Calculated properties

Crystal  Symmetry  System  Theory  Cell volume per atom [Å3/atom]  measured
Ti₃InGe  #221  -  vdW-DF2  22.6  -
MoW₇  #229  -  PBEsol  15.6  -
KBrF₄  #140  -  PBEsol  17.6  volume = 17.61 Å³/atom (diffraction)
delta′-NbN  P63/mmc  at 12 GPa  revPBE  10.5  NbN (P63/mmc) at ambient pressure: volume = 10.55 Å³/atom (diffraction)